Calculated properties

When unstrained ZnS (F-43m) is measured, the volume is 19.78 Å³/atom (diffraction). We ran DFT-LDA on zinc-blende ZnS (F-43m) (+1% uniaxial strain along [110]) and found that its volume is 19 Å³/atom.
When Cu2GaAlSeS3 (P1) is calculated with HSE06 hybrid DFT, the volume is 20 Å³/atom.
We ran WC on tetragonal Cu3BiS4 (I-42m) and found that its volume is 20 Å³/atom.
We ran HSE06 hybrid DFT on tetragonal HfCuSi2 (P4/nmm) (biaxial ε∥ = +2.4%, (001) plane) and found that its volume is 16 Å³/atom.
As measured, CaGeO3 (Pnma) has a volume of 10.32 Å³/atom (diffraction). We ran rigid-ion Morse (force field) on orthorhombic CaGeO3 (Cmcm) and found that its volume is 11 Å³/atom.
We ran GFN1-xTB (tight binding) on rhombohedral Bi3AlSe6 (R3m) and found that its volume is 24 Å³/atom.
When FePt (P4/mmm) is measured, the volume is 13.80 Å³/atom (diffraction). When L10 FePt (P4/mmm) is calculated with BEEF-vdW, the volume is 14 Å³/atom.
We ran r2SCAN+D3(BJ) on trigonal HfSSe (P3m1) and found that its volume is 24 Å³/atom.
When orthorhombic Cd5Hg2S6Se (Imm2) (-2% [100] uniaxial strain) is calculated with DFT (PBEsol), the volume is 25 Å³/atom.
When rhombohedral Au2SnSb (R-3m) (biaxial ε∥ = +1.5%, (11-20) plane) is calculated with rMS-RPBEl, the volume is 23 Å³/atom.
When VCrSe4 (P2/m) is calculated with r2SCAN+rVV10, the volume is 21 Å³/atom.
Measurements on unstrained TeO3 (R-3c) find a volume of 11.27 Å³/atom (diffraction). When TeO3 (R-3c) (-1.2% biaxial strain in the (0001) plane) is calculated with LAK, the volume is 11 Å³/atom.
When rhombohedral MoZn3Ga3 (R-3m) is calculated with r2SCAN meta-GGA, the volume is 16 Å³/atom.
We ran SOGGA11-X on orthorhombic Rb3KI4 (Cmmm) and found that its volume is 48 Å³/atom.
When triclinic Sb3AsO4F4 (P1) is calculated with rVV10, the volume is 17 Å³/atom.
When tetragonal RbMg4PAs2 (P4/mmm) is calculated with DFT (PBEsol), the volume is 25 Å³/atom.
When monoclinic Zn4S2SeTe (Pm) (-0.8% [100] uniaxial strain) is calculated with Stillinger-Weber (force field), the volume is 23 Å³/atom.
When tetragonal HfS (I41md) is calculated with MACE-MPA-0 (machine-learned potential), the volume is 17 Å³/atom.
We ran DFT (PBEsol) on orthorhombic TiWC (Pmn21) and found that its volume is 12 Å³/atom.
When tetragonal Ti3W2Al (P4/mmm) is calculated with BEEF-vdW, the volume is 16 Å³/atom.
We ran SevenNet-0 (machine-learned potential) on rhombohedral Ga5N2As2Sb (R3m) (biaxial ε∥ = +1%, (0001) plane) and found that its volume is 20 Å³/atom.
We ran HSEsol on rhombohedral Li4RaSb2 (R-3m) (biaxial ε∥ = +0.5%, (0001) plane) and found that its volume is 25 Å³/atom.
Experimentally, Cu2ZnSnS4 (I-4) has a volume of 20.02 Å³/atom (293 K, diffraction). We ran PET-MAD-S 1.6 (machine-learned potential) on Cu2ZnSnS4 (I-42m) and found that its volume is 20 Å³/atom.
Experimentally, unstrained WN (P-6m2) has a volume of 10.23 Å³/atom (diffraction). We ran MACE-MPA-0 (machine-learned potential) on cubic WN (Pm-3m) (biaxial ε∥ = -2%, (001) plane) and found that its volume is 12 Å³/atom.